DFT results

Task: estimate the Boltzmann equation in r2SCAN result for scheelite-type yttrium arsenate.
Answer: ratio of coherence conductivity κc to total lattice thermal conductivity κL at 300 K (BTE with the r2SCAN functional) 3.00 %, lattice thermal conductivity anisotropy ratio κ_max/κ_min at 300 K (BTE, r2SCAN) 1.47, minimum principal component of κph(300 K) from the BTE at the r²SCAN level 8.86 W/m-K, average phonon broadening relative to mode frequency at 300 K from the BTE with the r2SCAN functional 1.10 % and average lattice thermal conductivity at 300 K from the Boltzmann transport equation with r2SCAN 11.63 W/m-K

Task: estimate the r2SCAN meta-GGA result for the protactinium tin germanide Pa2Sn5Ge (P4/mmm) (remark: the magnetic order is undecided).
Answer: total magnetic moment per atom 0.0 μB per atom

Q: What does r2SCAN+rVV10 give for NaAu (P63/mmc)?
A: The total magnetic moment per atom is 0.0 μB per atom.

Task: estimate the r2SCAN meta-GGA result for the yttrium actinium oxide YAcO3 (Pnma).
Answer: V/N 16 Å3/atom

Q: What does G₀W₀@r2SCAN (with r2SCAN's spin-orbit coupling added) give for BAsO3 (P2_12_12_1)?
A: The computed lowest direct G₀W₀ quasiparticle gap including SOC is 7.89 eV and the computed G0W0+SOC direct–fundamental gap difference is 0.12 eV.

Task: estimate the the RPA on formation and cohesion (on r2SCAN's orbitals) result for MgCu2 (P63/mmc).
Answer: ΔEf^RPA -0.13 eV atom⁻¹ and cohesive energy in the random-phase approximation 2.76 eV atom⁻¹
When MgCu2 (Fd-3m) is measured, the formation enthalpy is -0.1159 eV/atom (298 K).

Q: What does r2SCAN's bands fitted to HSE06's (with spin-orbit coupling) give for the actinium arsenide AcAs (Fm-3m) (temperature: 300, bands: hse06, carriers: electrons, doping: 19)?
A: The HSE06+SOC band gap of the bands used is 0.26 eV.

Task: estimate the r2SCAN meta-GGA result for gallium (P6_3/mmc).
Answer: V/N 18 Å3/atom
In experiments on Ga (Cmcm), the volume is 18.68 Å³/atom (257 K, diffraction).

Q: What does r2SCAN meta-GGA give for the calcium copper tin nitride Ca6CuSn2N (Fm-3m)?
A: The elastic shear modulus is 31 GPa and the Young's modulus (Y) is 76 GPa.

Q: What does r2SCAN meta-GGA give for a (11-20)-oriented surface of barium palladium oxide BaPdO3 (P6_3cm)?
A: The ionization energy is 4.0 eV.

Task: estimate the r2SCAN+U result for a (21-30)-oriented surface of 2H-copper indium oxide (P6_3/mmc).
Answer: surface energy γ 1.0 J/m²

Q: What does r2SCAN+rVV10 give for the bismuth scandium sulfide BiScS2 (C2/c)?
A: The total magnetic moment per atom is 0.0 μB per atom.